- Mo2CSi in Imm2: vdW-DF2 V/N 13 A^3/atom
- ZrWNb2 in Fm-3m: MS0 V/N 18 A^3/atom
- Ga4NP3 in P-4m2: GFN1-xTB (tight binding) V/N 20 A^3/atom
- SrMgO2 in P4/mmm: AM05 V/N 14 A^3/atom
- RbKLiAs in P21/m: DFT (r2SCAN) V/N 32 A^3/atom
- MoAl5 in R-3c: DFT (LDA) V/N 15 A^3/atom [experiment: volume 15.47 Å³/atom (diffraction)]
- Ga4NP2As in P-4m2: DFT (PBEsol) V/N 18 A^3/atom
- Cs3Li3Bi2 in R-3m: r²SCAN+D3(BJ)-ATM V/N 41 A^3/atom
- KNa3Se2 in P-4m2: DFT (r2SCAN) V/N 29 A^3/atom
- Cu2SnS2Te in Imm2, under 12 GPa pressure: PET-OMat-S (machine-learned potential) V/N 20 A^3/atom
- CaZn2GeSi in I-4m2: DFT (r2SCAN) V/N 19 A^3/atom
- Ba2ScLiO4 in P4/mmm: DFT (PBEsol) V/N 17 A^3/atom